Simulation summary

Q: What does r2SCAN+SOC give for MgTe [P42/mnm]?
A: The volume is 35.2 Å³ per atom.
In the lab, MgTe (P63mc) shows a volume of 33.00 Å³/atom (diffraction).

Q: What does DFT-r2SCAN give for NaCoC4O4 [I-4m2]?
A: The volume is 14.9 Å³ per atom.
When NaCoC4O4 (Pbcm) is measured, the volume is 17.49 Å³/atom (diffraction).

Task: estimate the DFT-r2SCAN result for ordered Ta0.5Nb0.5Au3Zn2 [P4/mmm] (at 5 GPa).
Answer: volume 15.8 Å³ per atom

Task: estimate the DFT-r2SCAN result for HfFe4Pt [F-43m] (parallel spin alignment) (remark: doubtful).
Answer: volume 13.5 Å³ per atom

Task: estimate the DFT-PBEsol result for K2Ga3 [I4/mmm].
Answer: volume 26.9 Å³ per atom

Q: What does DFT-PBEsol give for Hf2NbVO8F2 [Cm]?
A: The volume is 16.6 Å³ per atom.

Task: estimate the DFT-PBEsol result for Ca3V2O7 [I4/mmm] (remark: doubtful).
Answer: volume 11.2 Å³ per atom

Task: estimate the DFT-r2SCAN result for PdInSb4 [P4/mmm].
Answer: volume 27.7 Å³ per atom

Task: estimate the DFT-HSE06 result for Co2B [I4/mcm] (at 5 GPa).
Answer: volume 8.5 Å³ per atom
Measurements on Co2B (I4/mcm) at ambient pressure find a volume of 8.85 Å³/atom (diffraction).

Q: What does DFT-r2SCAN give for K2CdPb [Cmcm]?
A: The volume is 38.7 Å³ per atom.
When K2CdPb (Ama2) is measured, the volume is 38.04 Å³/atom (diffraction).

Task: estimate the MACE-MPA-0 (machine-learned potential) result for V8Au [I4/mmm] (-1% strain applied along the [001] axis).
Answer: volume 13.8 Å³ per atom

Task: estimate the DFT-r2SCAN result for TaCoGe [P-43m].
Answer: volume 16.0 Å³ per atom

Q: What does DFT-HSE06 give for FePd3Ni4 [I4/mmm]?
A: The volume is 13.2 Å³ per atom.

Task: estimate the DFT-HSE06 result for La3AgN3 [P4/mmm].
Answer: volume 18.5 Å³ per atom

Q: What does r2SCAN+D3(BJ) give for HfSnPtTe6 [P3m1] (at 4.5 GPa)?
A: The volume is 26.6 Å³ per atom.

Q: What does DFT-PBEsol give for W2Cu5Pt7Ni2 [I-42m]?
A: The volume is 13.4 Å³ per atom.